{"formula": "U3IrSb4", "sg": "I-42d, #122", "xc": "GGA-PBE", "formation energy [eV per atom]": -0.31}
{"formula": "NdCuSe2", "sg": "P21/c", "xc": "GGA-PBE", "formation energy [eV per atom]": -1.24}
{"formula": "BaCu2HfSe4", "sg": "C2/m, #12", "xc": "r2SCAN+rVV10", "magnetic moment [μ_B/atom]": 0.00}
{"formula": "KTlO", "sg": "C2/m", "xc": "GGA-PBE", "volumetric mass density [g/cm3]": 5.79, "energy relative to competing phases [meV atom⁻¹]": -86, "cohesive energy per atom [eV per atom]": 2.96}
{"formula": "MgCrP", "sg": "Pnma, #62", "xc": "r²SCAN", "largest atomic magnetic moment [μB]": 3.10, "magnetization [T]": 0.00, "E(lowest non-FM order) − E(FM) [meV per magnetic atom]": -397}
{"formula": "cobalt oxyhydroxide", "sg": "Pmn2_1, #31", "xc": "r2SCAN+rVV10", "formation energy [eV per atom]": -1.29}
{"formula": "RbCaYF6", "sg": "P-6, #174", "xc": "HSE", "calculated lowest direct bandgap [eV]": 9.36, "volumetric mass density [g/cm3]": 4.36, "energy relative to competing phases [meV atom⁻¹]": 68}
{"formula": "CsRbKTe3", "sg": "Amm2, #38", "xc": "HSE06, on r2SCAN+rVV10's cells", "dE_g/dP (HSE06) [meV per GPa]": -145.6}
{"formula": "AgBI4", "sg": "P-42c, #112", "xc": "HSE", "calculated lowest direct bandgap [eV]": 3.68}
{"formula": "BeSbF5", "sg": "Pnma, #62", "xc": "r2SCAN+rVV10", "formation energy [eV per atom]": -2.91}
{"formula": "BaAg2S2", "sg": "P-3m1, #164", "case": "element: Ag", "xc": "PBEsol, harmonic", "PBEsol frequency of the lowest zone-center optical mode (imaginary given as negative) [1/cm]": 54, "PBEsol wavenumber of the highest mode at q = 0 with no LO-TO correction [1/cm]": 258, "lowest cell-doubling zone-boundary phonon frequency from PBEsol (imaginary frequencies given as negative) [1/cm]": 20, "largest imaginary phonon frequency from PBEsol (shown as negative, 0 if none) [1/cm]": 0, "maximum lattice vibrational frequency at the PBEsol level [1/cm]": 267, "mean vibrational frequency calculated with the PBEsol functional [1/cm]": 130}
{"formula": "B-niobium pentoxide", "sg": "C2/c, #15", "measured": "volume 11.91 Å³/atom (diffraction)", "xc": "HSE", "volume per atom [Å³ per atom]": 12.0}